Calculated properties

Calculations on cubic LiNiSb (F$\bar{4}$3m) with HSEsol yield a calculated band gap of 0.00 eV.
With r²SCAN+D4, we obtain for trigonal GeSi$_4$H$_2$ (P3m1) a density of 2.46 g/cm³ and an energy above competing phases of 42 meV/atom.
As measured, NbTe2 (C2/m) has a volume of 26.20 Å³/atom (diffraction). Calculations on NbTe2 (Cc) with r²SCAN+D4 yield a volume of 27.6 Å³/atom.
With r²SCAN+rVV10, we obtain for CdZn3Te4 (I-42m) a calculated band gap of 1.61 eV.
Calculations on Nb2MnFeSi2 (P21/m) with r2SCAN meta-GGA yield a bulk modulus of 181 GPa.
With r2SCAN meta-GGA, we obtain for ZrTa2 (I4/mmm) a density of 12.69 g/cm³, an energy above competing phases of 71 meV/atom, a cohesive energy of 7.14 eV/atom and a states at Fermi level of 1.31 per eV per atom.
Calculations on a (11$\bar{1}$)-oriented surface of triclinic LiAg$_4$Cd$_7$In$_4$Se$_{15}$I (P1) with r2SCAN meta-GGA yield a surface energy of 0.35 J/m2.
Calculations on hexagonal Y$_4$BiSb$_3$ (P6$_3$/mmc) with r2SCAN meta-GGA yield a volume of 30.5 Å³/atom.